Simulation summary

GW (G0W0@r2SCAN) gives Cd2 O6 Si1 Sn1 [R3] a calculated largest Eg near the Fermi energy of 3.350 eV and a calculated ε(lowest unoccupied) − ε(highest occupied) of 3.350 eV.
GGA-PBEsol gives an I_Te center (site 2 of 2) in Ge7 S3 Se2 Te2 [P1] (substituted fraction x = 1/4) a lattice parameter a of 3.951 Å, a unit cell dimension b of 8.853 Å, a c-axis lattice parameter of 9.992 Å, an avg. dopant–NN distance (6 neighbors) of 3.043 Å and a change in cell volume per atom of 0.581 %.
r²SCAN gives a Ge_Al center in Fe-Ga-Al compound FeGa4Al [I4/mcm] (substituted fraction x = 1/4) (remark: doubtful: it includes the strain energy of another functional's geometry) a substitution energy E_sub of 0.55 eV.
HSE gives the (110) surface of Ta-Nb-Mo-Cr compound TaNbMoCr [F-43m] (t_film = 6.6 Å) (remark: doubtful) a work function of 4.70 eV.
optB88-vdW predicts that a neutral Te interstitial in Pt5Se9Te [P3m1] (45-atom cell) has a near-Fermi-level density of states (DOS, window half-width ≈ 0.4 eV) of 0.272 states/eV per atom.
MACE-MPA-0 (machine-learned potential) predicts that Bi substituting for Pb (site 2 of 3) in Pb3Sn2HgTe6 [Pm] (1 in 6) has a substitution energy E_sub of 0.19 eV.
r²SCAN predicts that CsBaTeF [P4/nmm] has a formation energy of -2.38 eV atom⁻¹.
LDA predicts that a Ge_As center (site 2 of 2) in As3 Be2 P1 Si2 [C2] (substituted fraction x = 1/24) has a calculated largest Eg near the Fermi energy of 0.765 eV and a calculated ε(lowest unoccupied) − ε(highest occupied) of 0.000 eV.
HSE06+D3(BJ) predicts that aluminum tantalum selenide (AlTaSe4) [P2/m] has a near-Fermi-level density of states (DOS, window half-width ≈ 0.4 eV) of 0.099 states/eV per atom.
r²SCAN gives a (100) surface slab of barium silver copper antimonide (BaAgCuSb2) (thickness ≈ 7 Å, indices referred to the ordered cell, Co substituted for the outermost Cu) a total magnetic moment per atom of 0.25 μB per atom.
r²SCAN gives a (110) surface slab of Ta-W-Ru compound Ta4WRu (around 9 angstroms thick, outermost ruthenium swapped out for osmium) a near-Fermi-level density of states (DOS, window half-width ≈ 0.2 eV) of 0.678 states/eV per atom.
TPSSh gives sodium niobate [R3c] a calculated largest Eg near the Fermi energy of 3.659 eV and a calculated ε(lowest unoccupied) − ε(highest occupied) of 3.659 eV. In the lab, NaNbO3 (Pbcm) shows a band gap of 3.28 eV (approximate).
HSE predicts that calcium tin telluride (Ca4SnTe5) [I4/mmm] has a real part of the complex refractive index at 193 nm of 1.663 and a k at 193 nm of 1.982.
GAM predicts that Cu3AsSe4 [Pmn21] (remark: doubtful: it includes the strain energy of another functional's geometry) has a formation energy of 0.02 eV atom⁻¹. In the lab, Cu3AsSe4 (I-42m) shows a formation enthalpy of -0.19 eV per atom (at 298 K, by electromotive force measurements).
r²SCAN gives In8N5As3 [P3m1] a lattice parameter a of 3.814 Å and a c-axis lattice parameter of 25.04 Å.
rev-vdW-DF2 predicts that the C1 Hf1 N3 Zr3(110) surface [P4mm] (t_film = 11.4 Å) has a calculated energy band gap of 0.00 eV.
GGA-PBEsol predicts that hafnium platinum phosphide (Hf6PtP2) [P-62m] (remark: without LO-TO splitting) has a highest-frequency Γ mode without LO–TO splitting of 293 cm-1.
r2SCAN+D3(BJ) predicts that a neutral O_i center in Dion–Jacobson layered perovskite CsBiNb2O7 (pure-element reservoirs, 44-atom supercell) has an energy of formation of 0.66 eV.
HISS+SOC predicts that the (110) surface of Ge3C2 [Imm2] (11.4 Å film) has a calculated direct band gap of 0.773 eV.
r²SCAN gives the (010) surface of strontium cadmium oxide (Sr2CdO3) [Immm] (t_film = 10.1 Å) an E_vac − E_CBM of 1.69 eV.
DD-r2SCANH gives Ge1 Si4 Sn1 [I-4m2] a calculated largest Eg near the Fermi energy of 0.774 eV and a calculated ε(lowest unoccupied) − ε(highest occupied) of 0.774 eV.
GGA-PBEsol gives a Mo_Cr center (site 2 of 2) in Au1 C2 Cr4 Ge1 [P-6m2] (substituted fraction x = 1/16) a near-Fermi-level density of states (DOS, window half-width ≈ 0.4 eV) of 0.976 states/eV per atom, a total magnetization of the cell of 0.065 μB and a largest local magnetic moment (spin contribution) of 0.190 μB.
r2SCAN+SOC predicts that the (100) surface of LaPtPdGa2 [P4/nmm] (4.3 Å film) (remark: doubtful: it includes the strain energy of another functional's geometry) has an E_surf of 1.19 J m-2.
AM05 gives fcc copper a near-Fermi-level density of states (DOS, window half-width ≈ 0.4 eV) of 0.298 states/eV per atom.